Simulation summary

CaMo2O4 (space group I41/amd, No. 141) (+3.6% uniaxial strain along [100]) was studied in LDA, where its largest spin moment on one atom equals 1.426 μB.
Rb2CrF5 (space group P4/mmm, No. 123) was studied in r²SCAN, where its largest spin moment on one atom equals 2.522 μB.
Within HSE12, Sr2CrNbO6 (space group C2/m) (at 6 GPa) (remark: not the ground state) is found to have a largest spin moment on one atom of 2.544 μB.
Within r2SCAN+rVV10, La2Mn2O3S2 (space group I4/mmm, No. 139) (remark: not the ground state) is found to have a largest spin moment on one atom of 4.190 μB.
In the lab, unstrained CrSiTe3 (layered rhombohedral, R-3) shows an ordered moment of 2.86 μB (single crystal, for Cr, 2 K, dc magnetization). Within r2SCAN+rVV10, CrSiTe3 (space group R-3, No. 148) (+1.6% uniaxial strain along [1-100]) is found to have a largest spin moment on one atom of 3.324 μB.
NiCd2Zn3O6 (space group R3) was studied in HSE06, where its largest spin moment on one atom equals 1.692 μB.
Fe2As2O7 (space group C2/m, No. 12) was studied in HSE06 (remark: doubtful: it relaxed to a cell whose proportions differ from the given one's by over 8%), where its largest spin moment on one atom equals 3.631 μB.
Within r²SCAN, LiFeF6 (space group P312, No. 149) (remark: doubtful: two programs disagree under PBEsol) is found to have a largest spin moment on one atom of 2.380 μB.
Within PBE0, LiFeBr4 (space group Cmmm, No. 65) (remark: doubtful: the result may have an error that comes from the set-up or the analysis) is found to have a largest spin moment on one atom of 4.118 μB.
Within HSE06, VInSbF6 (space group P3, No. 143) (remark: doubtful: it relaxed to a cell whose proportions differ from the given one's by over 8%) is found to have a largest spin moment on one atom of 2.414 μB.
Within LDA, Ba2RuInO6 (space group Fm-3m, No. 225) (+1.5% biaxial strain in the (111) plane) (remark: not the ground state) is found to have a largest spin moment on one atom of 1.836 μB.
In experiments on unstrained V2O3 (R-3c), the ordered moment is 1.2 μB (for V). Within HSE06, corundum V2O3 (-1% biaxial strain in the (11-20) plane) (remark: doubtful: it relaxed to a cell whose proportions differ from the given one's by over 8%) is found to have a largest spin moment on one atom of 1.665 μB, an energy relative to the unstrained cell of 2.199 meV/atom and a mean in-plane stress, positive in tension of -3.528 GPa.
Within HISS, HfV2S4Se2 (space group P-3m1, No. 164) (on the lattice of HfZr2S4Se2) is found to have a largest spin moment on one atom of 1.850 μB.
Within TASK, Ba3NiO4 (space group R-3c, No. 167) (+2.4% uniaxial strain along [11-20]) is found to have a largest spin moment on one atom of 1.434 μB.
Within PBEsol+SOC, Rb2V2Br3Cl3 (space group Pm, No. 6) (remark: not the ground state) is found to have a largest spin moment on one atom of 2.602 μB and a largest orbital moment on one atom, in size of 0.022 μB.
Within LDA, Rb2VCl3F (space group Immm, No. 71) (+0.8% uniaxial strain along [001]) (remark: not the ground state) is found to have a largest spin moment on one atom of 3.054 μB.